Compound	Symmetry	Case	Functional	Remark	Result	observed
CsRbAgBi	Ama2	-	GGA-PBEsol	-	lowest optical phonon frequency at Γ (imaginary shown as negative) 16.99 cm⁻¹	-
WCoCu4	F-43m	-	WC	-	total magnetic moment per atom 0.12 μ_B/atom	-
Sn3SiO8	I-42m	-	vdW-DF	-	volume 11.6 Å³ per atom	-
GdO2	Fm-3m	-	HSE06 hybrid DFT	-	electronic density of states near the Fermi level (within about 0.2 eV) 0.606 states/eV per atom; spin polarization P close to the Fermi level 100 %; highest spin magnetic moment among all atomic sites 6.939 Bohr magnetons; energy per atom referenced to the C2/m structure 442.9 meV/atom	-
tetrabromosilane (SiBr4)	I-43m	-	r2SCAN+D3(BJ)	doubtful: two programs disagree under rev-vdW-DF2	volume 38.9 Å³ per atom	SiBr4 (P21/c): volume = 33.91 Å³/atom (147 K, diffraction)
Mo4S5Se2Te	P3m1	-	GFN1-xTB (tight binding)	doubtful: it relaxed to a cell whose proportions differ from the given one's by over 8%	CBM effective mass 0.86 mₑ	-
Ba3In2As2P2	Cm	+1.5% biaxial strain in the (001) plane	SOGGA	doubtful: it relaxed to a cell whose proportions differ from the given one's by over 8%	energy relative to the unstrained structure 2.518 meV/atom; average in-plane normal stress (+ tensile, − compressive) 1.019 GPa	-
In2SnGeO7	Cm	-	SG4	-	volume 13.8 Å³ per atom	-
In3AlN2Sb2	Amm2	-	r2SCAN meta-GGA	-	computed band-gap energy 0.00 eV	-
Li2HgGeS3Se	P1	ordered P1 structure with 50% unlike-atom pairs	SevenNet-0 (machine-learned potential)	-	G_Hill 12.61 GPa; Young's modulus (Voigt–Reuss–Hill average) 33.00 GPa; Γ-point frequency of the computational cell's topmost phonon branch 384.2 cm⁻¹; total-energy difference E − E(ordered Cm) 6.147 meV/atom; Poisson's ratio from the Hill-averaged bulk and shear moduli 0.309; longitudinal sound speed in the polycrystalline material 3.303 km s⁻¹	-
CoNi2Ga	P4/mmm	-	GGA-PBEsol	-	total magnetic moment per atom 0.47 μ_B/atom	-
InAlAs2	P3m1	-3% biaxial strain in the (11-20) plane	HSE06 hybrid DFT	without LO-TO splitting	highest Γ-point phonon frequency 371 cm⁻¹	-
PtNi7	P-6m2	+1% [11-20] uniaxial strain	r2SCAN meta-GGA	-	electronic density of states near the Fermi level (within about 0.2 eV) 1.510 states/eV per atom; spin polarization P close to the Fermi level -79.99 %; highest spin magnetic moment among all atomic sites 0.773 Bohr magnetons	-
Mo3Pt5	Cmmm	-	HSE06 hybrid DFT	-	volume 15.0 Å³ per atom	-
TaAu2	Immm	-	optB88-vdW	-	electronic density of states near the Fermi level (within about 0.2 eV) 0.443 states/eV per atom; average electron speed at the Fermi level 4.513 10⁵ m/s	-
Na2AgTlF6	R3	(11-20) in-plane biaxial strain of -2%	HSE06 hybrid DFT	-	volume 15.2 Å³ per atom	-
C12H20CoN2O12	C2/m	at a pressure of 2 GPa	HLE16	-	total magnetic moment per atom 0.06 μ_B/atom	-
ilmenite-type ZnTiO3	R-3	+3% biaxial strain in the (0001) plane	HSE06 hybrid DFT	-	computed band-gap energy 4.72 eV	unstrained ZnTiO3 (R-3): band gap = 3.1 eV
reidite (zirconium orthosilicate)	I4_1/a	(110) in-plane biaxial strain of -0.75%	HSE06 hybrid DFT	-	volume 9.7 Å³ per atom	unstrained ZrSiO4 (I41/a): volume = 10.09 Å³/atom (diffraction)
calcium iridate (CaIrO3)	P6_322	-	mBEEF	-	electronic density of states near the Fermi level (within about 0.2 eV) 0.557 states/eV per atom	-
iron(III) antimonate (FeSbO4)	I4_1md	(001) in-plane biaxial strain of -1.2%	HSE06 hybrid DFT	-	lattice strain perpendicular to the (001) planes 0.865 %	-
Ni6CuAu	P2/m	-	PBEsol+SOC	-	total magnetic moment per atom 0.39 μ_B/atom	-
MgLa2	I4/mmm	-	r2SCAN+rVV10	-	electronic density of states near the Fermi level (within about 0.2 eV) 1.095 states/eV per atom; average electron speed at the Fermi level 3.524 10⁵ m/s	-
ScAg3As2O8	C2/m	-	HSE06 hybrid DFT	-	computed minimum direct band gap 2.883 eV	-
CuHf2Sb3	P-4m2	-	r2SCAN meta-GGA	-	ΔH_f -0.39 eV atom⁻¹	-
orthorhombic MnAl6	-	-0.8% [010] uniaxial strain	r2SCAN meta-GGA	-	volume 14.9 Å³ per atom	-
Cd5SnSe4Te2	Pmm2	in the unit cell of Hg5SnSe4Te2	r2SCAN meta-GGA	-	electronic density of states near the Fermi level (within about 0.4 eV) 0.236 states/eV per atom	-
Fe2CoPd9	P4/mmm	-	PET-OMat-S (machine-learned potential)	-	G_Hill 64.11 GPa; Young's modulus (Voigt–Reuss–Hill average) 167.5 GPa; C11 194.1 GPa; C12 119.7 GPa; C13 118.2 GPa; C33 195.3 GPa	-
C9H11NO3	P1	at a pressure of 2 GPa	rVV10	-	computed minimum direct band gap 3.270 eV	-
Hf3ZrS2Se6	P3m1	-	DFT-LDA	-	computed band-gap energy 0.28 eV	-
CoAg2CuIn2	P3m1	-	optB86b-vdW	-	electronic density of states near the Fermi level (within about 0.2 eV) 0.711 states/eV per atom; spin polarization P close to the Fermi level -56.05 %; highest spin magnetic moment among all atomic sites 1.071 Bohr magnetons	-
KCeRu2O6	P4/mmm	-	LAK	doubtful: it includes the strain energy of another functional's geometry	ΔH_f -2.04 eV atom⁻¹	-